compound; symmetry; system; functional; remark; E_vac − E_CBM [eV]; observed
Ge2BiSbTe5; Cm; (010) surface, 12.3 Å film; GGA-PBE; -; 4.00; -
GeBiSbSe4; R3m; nanosheet, 1-layer-thick film; rev-vdW-DF2; doubtful; 5.83; -
Mo2WS3Te3; -; nanosheet; GGA-PBE; doubtful; 4.79; -
SnS (tin(II) sulfide); Pnma; (010) slab, 6.0 Å thick film; GGA-PBEsol; -; 4.28; SnS (Pnma): electron affinity 3.65 eV (single crystal, 300 K, XPS and IPES)
HfZrO4 (hafnium zirconate); P-42_1m; (001) slab, 12.9 Å thick film; GGA-PBEsol; -; 2.13; -
6H-cadmium(II) iodide; P3m1; nanosheet, 3-layer; HSE; -; 3.64; -
BiBr3 (bismuth tribromide); P-31m; nanosheet, 2-layer; rSCAN; -; 4.30; -
cuprite dicopper oxide (111); -; 4.9 Å thick film; vdW-DF-cx; -; 4.51; Cu2O (cuprite, Pn-3m): electron affinity 3.1 eV (300 K, approximate value)
InGa2As2Sb; P3m1; (11-20) surface, 4.3 Å film; GGA-PBE; -; 3.76; -
MgO; Fm-3m; (110) surface, 12.0 Å film; MS2; -; 2.47; MgO (Fm-3m): electron affinity 1 eV
ZrSSe; P3m1; nanosheet, 4-layer; LAK; -; 5.22; -
Na2S; Pnma; (010) surface, 10.8 Å film; DFT-LDA; -; 2.70; -
Ti2Mo2TeSe7; -; nanosheet; HSE; doubtful; 5.59; -
diamond cubic Si; Fd-3m; (111) surface, 12.5 Å film, hydrogen-capped; GGA-PBEsol; -; 3.88; -
WMoTe4 (tungsten molybdenum telluride); C2/m; nanosheet, 2-layer; GGA-PBEsol; -; 3.72; -
A-type scandium(III) oxide (0001); -; 11.1 Å thick film; GGA-PBEsol; -; 3.15; -
GaAl2PAs2 (010); Imm2; 6.0 Å thick film; LAK; -; 4.73; -
BiSbSe3; R3m; nanosheet, 2-layer; r²SCAN+rVV10; doubtful; 4.94; -
magnesium metagermanate ilmenite (11-20); -; 9.9 Å thick film; GGA-PBEsol; -; 4.34; -
BN (boron nitride); Fmm2; nanosheet, 1-layer-thick film; DFT-LDA; -; 1.57; BN (cubic, F-43m): electron affinity -0.3 eV
InAlAsSb (11-20); R3m; 8.8 Å thick film; HSE03; -; 3.83; -
GeAs (germanium monoarsenide); -; nanosheet; GGA-PBEsol; -; 3.76; -
Sr2HfTiO6; I4/m; (100) surface, 5.6 Å film; GGA-PBE; -; 1.43; -
MgZn2O3 (magnesium zinc oxide); Imm2; (010) slab, 14.7 Å thick film; r²SCAN; -; 4.15; -
CsBaI3 (cesium barium iodide); Pnma; (010) slab, 5.2 Å thick film; PBE0@PBE; -; 1.73; -
GeSiO4 (110); I4_1md; 4.3 Å thick film; PBE0@PBE; -; 4.65; -
rock-salt NaCl; Fm-3m; (110) surface, 4.0 Å film; r²SCAN; -; 1.58; NaCl (Fm-3m): electron affinity 0.8 eV (published photoelectric threshold minus luminescence-excitation gap)
GaAlAsSb (11-20); R3m; 10.5 Å thick film; HSE; -; 4.11; -
SnGeSb2Te5 (010); Cm; 12.2 Å thick film; GGA-PBE; -; 3.96; -
TiS2; I-42d; (110) surface, 7.6 Å film; HSE; doubtful: the cells may differ in a second way, such as a distortion that only some of them made, so their differences needn't come from the stated change; 5.26; -
CuPt-ordered InGaAs2 (11-20); R3m; 8.3 Å thick film; GGA-PBE; -; 3.74; -
zinc orthosilicate phase II (110); -; 12.4 Å thick film; GGA-PBE; -; 5.46; -